Within WC, Co₂PtNiN (P4/mmm) (10 GPa) is found to have a net magnetic moment of 0.8 μB per atom.

Bi₂S₂Te (R3m) was studied in r2SCAN+D3(BJ), where its formation energy equals -0.4 eV per atom.

SnHg₄SeTe₄ (Imm2) was studied in PET-OMat-S (machine-learned potential), where its lowest optical phonon at the zone centre (negative if imaginary) equals 15.15 cm⁻¹.

Within PBEsol+SOC, cubic hafnium dioxide is found to have a calculated band gap of 3.7 eV. When HfO2 (phase not stated) is measured, the band gap is 5.6 eV.

Within SevenNet-l3i5 (machine-learned potential), Nb₂C (niobium subcarbide) (P3̄m1) is found to have an elastic constant C44 of 57.72 GPa, a Poisson's ratio (Hill average) of 0.333, a longitudinal speed of sound in a polycrystal of 6.338 km/s, a transverse speed of sound in a polycrystal of 3.175 km/s and an elastic Debye temperature of 436.7 K. Experimentally, NbC0.5 (alloy, rhombic) has a Debye temperature of 662 K (calorimetric).

Within DFT (PBEsol), Mn₅Co₆Ge (Immm) (under uniaxial strain of -1% in the [001] direction) is found to have a volume of 11 Å³ per atom.

ReOF₄ (rhenium(VI) oxytetrafluoride) (C2/c) was studied in r2SCAN+rVV10, where its volume equals 14 Å³ per atom. Measurements on it find a volume of 14.83 Å³/atom (diffraction).

Te₃Se₄ (C2/m) (4.5 GPa) was studied in PBEsol+D3, where its density of states within about 0.2 eV of the Fermi level equals 0.285 states/eV per atom.

ReNi4 (I4/m) was studied in DFT-LDA, where its formation energy equals -0.1 eV per atom.

Within N12, CoSi₂ (cobalt disilicide) (Pnnm) (remark: doubtful: it relaxed to a cell whose proportions differ from the given one's by over 8%) is found to have a density of states within about 0.4 eV of the Fermi level of 0.504 states/eV per atom.

Within DFT (PBEsol), WPd7 (I4/mmm) is found to have a volume of 15 Å³ per atom.

ScHfPt₄Si₂ (Amm2) was studied in DFT (PBEsol), where its density of states within about 0.2 eV of the Fermi level equals 0.318 states/eV per atom, its shear modulus (Hill average) equals 87.54 GPa, its Young's modulus (Hill average) equals 230.5 GPa, its Poisson's ratio (Hill average) equals 0.317, its longitudinal speed of sound in a polycrystal equals 4.816 km/s and its transverse speed of sound in a polycrystal equals 2.495 km/s.

TaSi₂ (tantalum disilicide) (Pnma) was studied in PET-OMat-S (machine-learned potential), where its volume equals 15 Å³ per atom. As measured, TaSi2 (P6422) has a volume of 14.47 Å³/atom (diffraction).

Within PBEsol+DMFT, LaCoPb (P4/nmm) is found to have a largest lasting moment of a d shell in the paramagnet of 0.936 μB, a largest instantaneous moment of a d shell of 1.613 μB and a mass enhancement of the quasiparticles of 2.983.

NbW₂Re₄ (I4mm) was studied in r2SCAN meta-GGA, where its formation energy equals 0.0 eV per atom.

Ba₂ScFeO₆ (P4/mmm) (parallel spin alignment) was studied in r2SCAN meta-GGA, where its largest spin moment on one atom equals 2.733 μB.

CoPt₂Cu₂ (P3̄m1) (under uniaxial strain of +1.2% in the [0001] direction) was studied in DFT (PBEsol), where its density of states within about 0.2 eV of the Fermi level equals 0.799 states/eV per atom, its spin polarisation near the Fermi level equals -54.30 %, its largest spin moment on one atom equals 1.844 μB, its orbital moment of the most magnetic element equals 0.104 μB, its energy relative to the unstrained cell equals 1.568 meV/atom and its uniaxial stress, positive in tension equals 3.273 GPa.

PtO (platinum monoxide) (F4̄3m) was studied in OFR2, where its volume equals 14 Å³ per atom. Experiment gives PtO (P42/mmc) a volume of 12.34 Å³/atom (diffraction).

CSe₂ (carbon diselenide) (P4₂/mnm) (2 GPa, relaxed from P42/mnm) was studied in rVV10, where its volume equals 25 Å³ per atom.

Hg6S2SeTe3 (C2/m) was studied in PET-OMat-S (machine-learned potential), where its formation energy equals 0.0 eV per atom.

SrRh₆Sn₃As (P6̄m2) was studied in DFT (PBEsol), where its formation energy equals -0.6 eV per atom.

NbMoRuCo₃ (R3m) was studied in DFT (PBEsol), where its net magnetic moment equals 0.2 μB per atom.

Within PET-OMat-S+D3(BJ) (machine-learned potential), Mg₂HgZn₂Te₅ (I4̄m2) (remark: without LO-TO splitting) is found to have a highest zone-center phonon frequency of 299 cm⁻¹.

Within DFT (PBEsol), Ag₃AuS₆ (P1) is found to have a density of 5.942 g/cm³, a mean distance to the nearest neighbour of 2.358 Å, a lattice constant a of 5.108 Å, a lattice constant b of 6.124 Å, a lattice constant c of 7.424 Å and a mean distance from the S site to its first shell of neighbours of 2.386 Å.